Computed values

When Zn3Cd2MgS6 (P3m1, trigonal) (-1% biaxial strain parallel to (11-20)) is calculated with hybrid DFT (HSE06), the average volume per atom is 21.9 Å³ per atom. We ran vdW-DF-cx on CoNi2InSb (P3m1) and found that its average volume per atom is 15.3 Å³ per atom. When GaY4Mg3 (P4/mmm, tetragonal) (+4.5% biaxial strain parallel to (001)) is calculated with DFT-PBEsol, the average volume per atom is 26.0 Å³ per atom. When GaScYN3 (Imm2, orthorhombic) is calculated with DFT (r2SCAN), the average volume per atom is 12.0 Å³ per atom. When ZnAu3V2 (P4/mmm, tetragonal) is calculated with DFT (r2SCAN), the average volume per atom is 16.0 Å³ per atom. We ran DFT (r2SCAN) on Pt8Fe3 (C2/m, monoclinic) and found that its average volume per atom is 14.7 Å³ per atom. When Nb4Ti (C2/m, monoclinic) (-0.8% uniaxial deformation along [100]) is calculated with PET-OMat-S (machine-learned potential), the average volume per atom is 18.0 Å³ per atom. When W2B (I4/mcm) (at 6 GPa) is calculated with DFT (r2SCAN), the average volume per atom is 12.1 Å³ per atom. In the lab, W2B (I4/mcm) at ambient pressure shows a volume of 12.26 Å³/atom (diffraction). When TaSn4S6Se4 (P3m1) is calculated with optB88-vdW, the average volume per atom is 24.3 Å³ per atom. We ran DFT-PBEsol on Ti3Si5C8 (P3m1, trigonal) (-1% biaxial strain parallel to (11-20)) and found that its average volume per atom is 11.2 Å³ per atom. When Be3N2 (P6_3/mmc, hexagonal) is calculated with hybrid DFT (HSE06), the average volume per atom is 6.7 Å³ per atom. In experiments on Be3N2 (Ia-3), the volume is 6.75 Å³/atom (diffraction). When RuLa3Mg (Pm-3m, cubic) (+1% biaxial strain parallel to (001)) is calculated with PET-MAD-S 1.6 (machine-learned potential), the average volume per atom is 33.9 Å³ per atom. When HfMn3Ga8 (P3m1) (at 6 GPa) is calculated with DFT-PBEsol, the average volume per atom is 14.8 Å³ per atom. We ran DFT-PBEsol on Cu2SrO2 (I4_1/amd, tetragonal) (+1.5% uniaxial deformation along [110]) and found that its average volume per atom is 14.4 Å³ per atom. We ran rev-vdW-DF2 on ordered Mo0.5W0.5S1.75Te0.25 (P3m1, trigonal) and found that its average volume per atom is 18.8 Å³ per atom. When alpha-CF4 (C2/c) (at 2 GPa) is calculated with r2SCAN+D3(BJ), the average volume per atom is 10.9 Å³ per atom. In experiments on CF4 (C2/c) at ambient pressure, the volume is 13.32 Å³/atom (diffraction).